Q: What does r²SCAN give for K4InI3Br2 (C2/m)?
A: The calculated minimum direct band gap is 3.034 eV.

Q: What does LDA give for Rb2NaInI4 (P2/m) (+0.75% (100) biaxial strain)?
A: The calculated minimum direct band gap is 2.727 eV.

Task: estimate the TPSSh result for FeSi-type RuSi (P213) (+0.5% uniaxial strain along [110]).
Answer: calculated minimum direct band gap 0.789 eV
As measured, unstrained RuSi (P213) has a band gap of 0.31 eV (activated resistivity).

Task: estimate the HISS result for CuZn2GaS4 (I-4).
Answer: calculated minimum direct band gap 3.144 eV

Q: What does PBE0 give for MgZn2O3 (P-3m1)?
A: The calculated minimum direct band gap is 4.414 eV.
Experimentally, MgZn2O3 (alloy, P63mc) has a band gap of 3.99 eV (film, optical transmission).

Q: What does HSE06 give for BaNiO3 (P6_3mc)?
A: The calculated minimum direct band gap is 3.282 eV.

Task: estimate the HSE06 result for In3Al2P5 (I-4m2) ((001)-plane biaxial strain: +2%, cell clamped out of plane).
Answer: calculated minimum direct band gap 1.944 eV
Experiment gives In3Al2P5 (alloy, P63mc) a band gap of 2.23 eV (nanostructure, 300 K, photoluminescence).

Q: What does DD-r²SCANH give for MgZnSi2Sb3P (P1)?
A: The calculated minimum direct band gap is 1.375 eV.

Task: estimate the LDA result for SnPt2SSe5 (P3m1) (remark: doubtful: the gap is so narrow that the bands may be crossed or inverted).
Answer: calculated minimum direct band gap 0.702 eV

Q: What does GW (G0W0 from HSE06) give for BaLaF5 (C2/c)?
A: The calculated minimum direct band gap is 10.93 eV.

Q: What does HSE06 give for Rb2TiCl4Br2 (I4/mmm)?
A: The calculated minimum direct band gap is 3.152 eV.

Task: estimate the r²SCAN result for CdHg3ZnS5 (R3m) (pressurized to 1 GPa).
Answer: calculated minimum direct band gap 0.360 eV